{"formula": "monoclinic Bi₂Mo₃O₁₂", "sg": "No. 14", "xc": "vdW-DF2", "remark": "it relaxed far from the starting structure", "unit-cell parameter a [Å]": 7.695, "lattice constant b [Å]": 12.201, "length of lattice vector c [Å]": 12.081, "lattice parameter β [deg]": 108.67}
{"formula": "CoS2", "sg": "Pa-3", "xc": "vdW-DF2", "elastic tensor component C33 [GPa]": 124, "elastic tensor component C44 [GPa]": 54.6, "elastic tensor component C66 [GPa]": 54.6}
{"formula": "hexagonal Pd₂Si", "xc": "r²SCAN+D3", "cell volume per atom [Å3/atom]": 13.9, "experiment": "volume = 13.94 Å³/atom (diffraction)"}
{"formula": "hexagonal Zr₅Ge₃", "sg": "No. 193", "xc": "r²SCAN", "crystal cohesive energy [eV atom⁻¹]": 5.89}
{"formula": "L12 ZrRh₃", "sg": "No. 221", "xc": "optB88-vdW", "longitudinal sound speed cl [km/s]": 5.83, "transverse sound velocity [km/s]": 3.22, "Debye temperature [K]": 427, "experiment": "Debye temperature = 436 K (calorimetric)"}
{"formula": "orthorhombic CsPbBr₃", "sg": "No. 62", "xc": "r²SCAN+D3", "unit-cell parameter a [Å]": 8.429, "lattice constant b [Å]": 11.745, "length of lattice vector c [Å]": 8.004, "experiment": "a = 5.874 Å (perovskite, on the paper's own axes)"}
{"formula": "zircon-type ZrSiO₄", "xc": "r²SCAN+rVV10", "unit-cell parameter a [Å]": 6.607, "length of lattice vector c [Å]": 5.984, "experiment": "a = 6.59, c = 5.99 Å (zircon)"}
{"formula": "hexagonal TaSi₂", "xc": "r²SCAN", "unit-cell parameter a [Å]": 4.779, "length of lattice vector c [Å]": 6.555, "experiment": "a = 4.77, c = 6.55 Å"}